How well do first-principles methods describe Mg6MnO8 (Fm-3m)?

### Lattice constant a
| source | value | notes |
|---|---|---|
| expt. | 8.382 Å | powder |
| expt. | 8.38 Å | ordered defect NaCl superlattice, cubic |
| GGA-PBEsol | 8.365 Å | calculated |
| GGA-PBE | 8.457 Å | calculated |
| r²SCAN | 8.363 Å | calculated |
| HSE | 8.359 Å | calculated |